{"compound": "Na2TiF6 (sodium hexafluorotitanate)", "space_group": "P-31m, trigonal", "expt.": "Na2TiF6 (hexagonal, P-3m1): density 2.78 g/cm³", "method": "DFT (PBEsol)", "density ρ [g cm⁻³]": 2.959, "mean NN distance [Å]": 1.974, "a [Å]": 5.398, "lattice parameter c [Å]": 4.622, "mean interatomic distance between sodium and its 6 nearest neighbouring atoms [Å]": 2.301}
{"compound": "Mn2Fe2NiPd2", "space_group": "I4mm, tetragonal", "method": "DFT (PBEsol)", "density ρ [g cm⁻³]": 9.645, "mean NN distance [Å]": 2.444, "a [Å]": 2.821, "lattice parameter c [Å]": 21.34, "mean interatomic distance between palladium and its 11 nearest neighbouring atoms [Å]": 2.718, "mean interatomic distance between nickel and its 11 nearest neighbouring atoms [Å]": 2.558}
{"compound": "Mo4CoGaSe7S", "space_group": "R3m", "method": "r2SCAN meta-GGA", "density ρ [g cm⁻³]": 6.477, "mean NN distance [Å]": 2.343, "a [Å]": 7.299, "lattice parameter c [Å]": 18.29, "mean S NN distance [Å]": 2.380, "mean Se NN distance [Å]": 2.310}
{"compound": "Ag8Sn", "space_group": "I4/mmm, tetragonal", "method": "r2SCAN meta-GGA", "density ρ [g cm⁻³]": 10.09, "mean NN distance [Å]": 2.892, "mean interatomic distance between silver and its 12 nearest neighbouring atoms [Å]": 2.936}
{"compound": "In3BiS2SeTe3", "space_group": "Imm2", "method": "r2SCAN meta-GGA", "density ρ [g cm⁻³]": 6.429, "mean NN distance [Å]": 2.833, "a [Å]": 4.320, "b lattice parameter [Å]": 5.743, "lattice parameter c [Å]": 22.47, "mean interatomic distance between indium and its 6 nearest neighbouring atoms [Å]": 2.990}
{"compound": "LaYCu4O8", "space_group": "I-4, tetragonal", "method": "r2SCAN meta-GGA", "density ρ [g cm⁻³]": 6.319, "mean NN distance [Å]": 1.964, "a [Å]": 5.759, "lattice parameter c [Å]": 9.667, "mean interatomic distance between lanthanum and its 8 nearest neighbouring atoms [Å]": 2.507, "mean interatomic distance between yttrium and its 8 nearest neighbouring atoms [Å]": 2.386}
{"compound": "CoNiMn2", "space_group": "P4/mmm, tetragonal", "method": "r2SCAN meta-GGA", "density ρ [g cm⁻³]": 7.875, "mean NN distance [Å]": 2.498, "mean interatomic distance between nickel and its 8 nearest neighbouring atoms [Å]": 2.498, "mean interatomic distance between cobalt and its 8 nearest neighbouring atoms [Å]": 2.498}
{"compound": "Ta2CoIrGe2", "space_group": "Pmc21, orthorhombic", "method": "r2SCAN meta-GGA", "density ρ [g cm⁻³]": 14.31, "mean NN distance [Å]": 2.468, "a [Å]": 3.789, "b lattice parameter [Å]": 7.277, "lattice parameter c [Å]": 6.382, "mean interatomic distance between cobalt and its 4 nearest neighbouring atoms [Å]": 2.375}
{"compound": "Mg2SeIBr", "space_group": "C2/m, monoclinic", "method": "r²SCAN+D3(BJ)", "density ρ [g cm⁻³]": 4.237, "mean NN distance [Å]": 2.722, "a [Å]": 20.52, "b lattice parameter [Å]": 3.932, "lattice parameter c [Å]": 6.764, "lattice parameter β (conventional cell) [deg]": 106.2}
{"compound": "Mg2HgZnSe2S2", "space_group": "C2", "method": "DFT (PBEsol)", "density ρ [g cm⁻³]": 4.649, "mean NN distance [Å]": 2.417, "a [Å]": 12.74, "b lattice parameter [Å]": 5.806, "lattice parameter c [Å]": 5.798, "lattice parameter β (conventional cell) [deg]": 116.7}
{"compound": "CsPrCdSe3", "space_group": "Cmcm, orthorhombic", "expt.": "density 5.318 g/cm³ (orthorhombic, 153 K, calculated from X-ray cell), a = 4.356, b = 15.747, c = 11.348 Å (153 K, diffraction, on the paper's own axes)", "method": "DFT (PBEsol)", "density ρ [g cm⁻³]": 5.400, "mean NN distance [Å]": 2.833, "a [Å]": 4.336, "b lattice parameter [Å]": 15.77, "lattice parameter c [Å]": 11.21, "mean Se NN distance [Å]": 2.622}
{"compound": "YLuCu2C2", "space_group": "Fmmm, orthorhombic", "method": "r2SCAN meta-GGA", "density ρ [g cm⁻³]": 7.515, "mean NN distance [Å]": 2.064, "a [Å]": 7.448, "b lattice parameter [Å]": 7.451, "lattice parameter c [Å]": 13.22, "mean interatomic distance between yttrium and its 4 nearest neighbouring atoms [Å]": 2.512}
{"compound": "HfTi2Te5Se", "space_group": "Cc", "method": "r²SCAN+D3(BJ)", "density ρ [g cm⁻³]": 6.648, "mean NN distance [Å]": 2.689, "a [Å]": 6.603, "b lattice parameter [Å]": 11.41, "lattice parameter c [Å]": 13.15, "lattice parameter β (conventional cell) [deg]": 90.27}
{"compound": "W4S4Te3Se", "space_group": "Cm", "method": "r²SCAN+D3(BJ)", "density ρ [g cm⁻³]": 8.780, "mean NN distance [Å]": 2.521, "a [Å]": 27.07, "b lattice parameter [Å]": 3.308, "lattice parameter c [Å]": 5.725, "lattice parameter β (conventional cell) [deg]": 102.2}
{"compound": "Sn6Se3S2", "space_group": "C2/m, monoclinic", "method": "r2SCAN meta-GGA", "density ρ [g cm⁻³]": 5.763, "mean NN distance [Å]": 2.753, "a [Å]": 6.910, "b lattice parameter [Å]": 13.16, "lattice parameter c [Å]": 6.975, "lattice parameter β (conventional cell) [deg]": 113.0}
{"compound": "MoWS3", "space_group": "Pm, monoclinic", "method": "r2SCAN meta-GGA", "density ρ [g cm⁻³]": 7.466, "mean NN distance [Å]": 2.388, "a [Å]": 6.133, "b lattice parameter [Å]": 3.222, "lattice parameter c [Å]": 8.680, "lattice parameter β (conventional cell) [deg]": 102.8}
{"compound": "BaSr3In2Ga2O10", "space_group": "P1, triclinic", "method": "DFT (PBEsol)", "density ρ [g cm⁻³]": 5.791, "mean NN distance [Å]": 2.082, "a [Å]": 5.786, "b lattice parameter [Å]": 6.048, "lattice parameter c [Å]": 8.658, "mean interatomic distance between barium and its 9 nearest neighbouring atoms [Å]": 2.864}
{"compound": "Cs2InCrI6", "space_group": "Fm-3m, cubic", "method": "HSE06 hybrid DFT", "remark": "not the ground state", "density ρ [g cm⁻³]": 4.489, "mean NN distance [Å]": 3.119, "a [Å]": 12.09, "mean I NN distance [Å]": 2.764}
{"compound": "CsGaH2", "space_group": "P21/m, monoclinic", "method": "r2SCAN meta-GGA", "density ρ [g cm⁻³]": 3.767}
{"compound": "Mn2CoS3O3", "space_group": "Cm", "method": "r²SCAN+rVV10", "density ρ [g cm⁻³]": 4.295, "mean NN distance [Å]": 2.029, "a [Å]": 13.41, "b lattice parameter [Å]": 3.031, "lattice parameter c [Å]": 6.159, "lattice parameter β (conventional cell) [deg]": 104.8}
{"compound": "Mn7As3P", "space_group": "Amm2, orthorhombic", "method": "r2SCAN meta-GGA", "density ρ [g cm⁻³]": 6.824, "mean NN distance [Å]": 2.409, "a [Å]": 3.459, "b lattice parameter [Å]": 7.131, "lattice parameter c [Å]": 12.63, "mean interatomic distance between phosphorus and its 8 nearest neighbouring atoms [Å]": 2.477}
{"compound": "Mo2Te3S", "space_group": "Cm, monoclinic", "method": "r²SCAN+rVV10", "density ρ [g cm⁻³]": 6.884, "mean NN distance [Å]": 2.562, "a [Å]": 11.92, "b lattice parameter [Å]": 6.877, "lattice parameter c [Å]": 8.104, "lattice parameter β (conventional cell) [deg]": 118.2}
{"compound": "Ag2CdSnTe3Se", "space_group": "Cm, monoclinic", "method": "HSE06 hybrid DFT", "density ρ [g cm⁻³]": 5.799, "mean NN distance [Å]": 2.689, "a [Å]": 8.918, "b lattice parameter [Å]": 9.036, "lattice parameter c [Å]": 7.811, "lattice parameter β (conventional cell) [deg]": 124.2}
{"compound": "Sn2Pb2GeSTe4", "space_group": "Imm2, orthorhombic", "method": "r2SCAN meta-GGA", "density ρ [g cm⁻³]": 6.639, "mean NN distance [Å]": 2.894, "a [Å]": 4.432, "b lattice parameter [Å]": 22.08, "lattice parameter c [Å]": 6.477, "mean Ge NN distance [Å]": 2.325}